How well do first-principles methods describe plagionite (Pb5Sb8S17)?

Static dielectric constant
- expt.: 180 (295 K, at 10 GHz)
- calculated, r2SCAN+rVV10: 41

Volume
- expt.: 25.46 Å³/atom (diffraction)
- calculated, r2SCAN+rVV10: 25.74 Å³/atom

Density
- expt.: 5.47 g/cm³ (plagionite, 288 K, synthetic, specific gravity 15/15 C)
- expt.: 5.6 g/cm³ (plagionite, natural mineral, specific gravity)
- expt.: 5.56 g/cm³ (plagionite, specific gravity of mineral)
- calculated, r2SCAN+rVV10: 5.5 g/cm³

Band gap
- expt.: 1.53 eV (powder, diffuse reflectance absorption edge)
- expt.: 1.5 eV (plagionite)
- calculated, r2SCAN+rVV10: 1.62 eV
- calculated, HSE06: 2.00 eV